GeSnS₂Se₂ (No. 8) (on the lattice of ZrSnS2Se2) was studied in rVV10, where its lowest zone-center optical phonon frequency (negative if imaginary) equals 62.48 cm⁻¹.
Within DFT-PBEsol, HfNb3 (P4/mmm) is found to have a lowest zone-center optical phonon frequency (negative if imaginary) of 73.56 cm⁻¹.
fergusonite LaNbO4 (C2/c) was studied in DFT-r2SCAN, where its lowest zone-center optical phonon frequency (negative if imaginary) equals 92.36 cm⁻¹, its ε_∞ (isotropic average) equals 4.412 and its isotropically averaged refractive index n(λ → ∞) equals 2.101. Measurements on it find a refractive index of 2.187 (fergusonite, single crystal, greatest principal value).
Within DFT-PBEsol, RbTlCuAuI4 (C2) (+1% uniaxial strain along [100]) is found to have a lowest zone-center optical phonon frequency (negative if imaginary) of 19.39 cm⁻¹.
Ga₂TaBiO₈ (No. 65) was studied in SevenNet-l3i5 (machine-learned potential), where its lowest zone-center optical phonon frequency (negative if imaginary) equals 68.05 cm⁻¹.
V₂WMo (No. 225) was studied in DFT-r2SCAN, where its lowest zone-center optical phonon frequency (negative if imaginary) equals 191.1 cm⁻¹.
Within DFT-PBEsol, wurtzite ZnO (No. 186) (+2.4% biaxial strain in the (10-10) plane) is found to have a lowest zone-center optical phonon frequency (negative if imaginary) of 88.54 cm⁻¹.
Ga₄P₂AsSb (No. 156) (-2% uniaxial strain along [1-100]) was studied in DFT-PBEsol, where its lowest zone-center optical phonon frequency (negative if imaginary) equals 39.86 cm⁻¹.
GaAlNSb (No. 156) was studied in DFT-r2SCAN, where its lowest zone-center optical phonon frequency (negative if imaginary) equals -37.33 cm⁻¹.
BiAlO2S (P4mm) was studied in SevenNet-l3i5 (machine-learned potential), where its lowest zone-center optical phonon frequency (negative if imaginary) equals 125.3 cm⁻¹.
Sr₄PBiO (No. 107) was studied in DFT-r2SCAN, where its lowest zone-center optical phonon frequency (negative if imaginary) equals 57.85 cm⁻¹.
Sc₄RhIn (No. 123) (on the lattice of Hf4RhIn) was studied in DFT-r2SCAN, where its lowest zone-center optical phonon frequency (negative if imaginary) equals 82.70 cm⁻¹.
ScMnCuPt (No. 216) was studied in DFT-PBEsol, where its lowest zone-center optical phonon frequency (negative if imaginary) equals 92.84 cm⁻¹.
Within DFT-HSE06, monoclinic Ag₂CO₃ (+1.5% shear strain between [001] and [010]) is found to have a lowest zone-center optical phonon frequency (negative if imaginary) of 18.63 cm⁻¹.
Within DFT-r2SCAN, Al₅AsSb₄ (No. 160) is found to have a lowest zone-center optical phonon frequency (negative if imaginary) of 40.93 cm⁻¹, a directionally averaged lattice thermal conductivity κ_L at room temperature of 37.77 W/(m K), a κ_L (⊥ c, 300 K) of 42.20 W/(m K) and a Tr(κ_L)/3 at room temperature with zero isotopic mass variance of 38.81 W/(m K).
Zr3AlCN (P-3m1) was studied in DFT-PBEsol, where its lowest zone-center optical phonon frequency (negative if imaginary) equals 57.74 cm⁻¹, its 300 K lattice-scattering resistivity in the basal plane equals 52.09 micro-ohm cm, its phonon resistivity ρ_ph parallel to c at room temperature equals 231.8 micro-ohm cm, its electron-phonon interaction constant lambda equals 0.737 and its mean free path of electrons at room temperature equals 4.992 nm.
Within MACE-MPA-0 (machine-learned potential), ZrRh₂Li (No. 123) is found to have a lowest zone-center optical phonon frequency (negative if imaginary) of 109.1 cm⁻¹.
TaMoVCrC₂ (No. 99) (-2% uniaxial strain along [110]) was studied in PET-OMat-S (machine-learned potential), where its lowest zone-center optical phonon frequency (negative if imaginary) equals 133.6 cm⁻¹.
Within DFT-r2SCAN, Zn₂SnO₄ (No. 141) (at 9 GPa) is found to have a lowest zone-center optical phonon frequency (negative if imaginary) of -100.2 cm⁻¹, an ε_∞ (isotropic average) of 4.744 and an isotropically averaged refractive index n(λ → ∞) of 2.178. In experiments on Zn2SnO4 (Fd-3m), the electronic permittivity is 4.06 (film, optical reflectance). In experiments on Zn2SnO4 (Fd-3m) at ambient pressure, the refractive index is 2.
Within B3LYP+SOC, Na2CdI4 (I-42m) is found to have a lowest zone-center optical phonon frequency (negative if imaginary) of 22.12 cm⁻¹.
Within PET-MAD-S 1.6 (machine-learned potential), Ta4WTi (P4/mmm) is found to have a lowest zone-center optical phonon frequency (negative if imaginary) of 66.08 cm⁻¹.
Ta₃AlC (No. 63) (on the lattice of Ta3GaC) was studied in PET-OMAD-S (machine-learned potential), where its lowest zone-center optical phonon frequency (negative if imaginary) equals 89.59 cm⁻¹.
Within DFT-r2SCAN, VFe4AlGe2 (R-3m) (on the lattice of VFe4AlSi2) is found to have a lowest zone-center optical phonon frequency (negative if imaginary) of 187.9 cm⁻¹.
Within DFT-PBEsol, PtCu₃ (No. 166) is found to have a lowest zone-center optical phonon frequency (negative if imaginary) of 68.54 cm⁻¹.